First-principles data

Task: estimate the HISS result for defect chalcopyrite ZnGa2S4 (I-4) (on the r2SCAN structure).
Answer: calculated energy gap 4.09 eV

Q: What does rev-vdW-DF2 give for hcp magnesium metal (P6₃/mmc, #194)?
A: The a is 3.176 Å and the unit-cell edge length c is 5.216 Å.
As measured, it has a = 3.209, c = 5.211 Å (hcp, 298 K).

Task: estimate the vdW-DF2 result for chromium difluoride (CrF₂) (P2₁/c, #14).
Answer: site-resolved spin magnetic moment of Cr 3.05 μ_B
Measurements on it find an ordered moment of 3.6 μB (for Cr, give or take 0.2, at 1.9 K, by neutron diffraction, on a powder).

Q: What does r2SCANh give for wurtzite indium(III) nitride (P6₃mc, #186)?
A: The formation energy per atom is -0.10 eV atom⁻¹.
As measured, InN (P63mc) has a formation enthalpy of -0.0997 eV/atom (wurtzite, 298 K).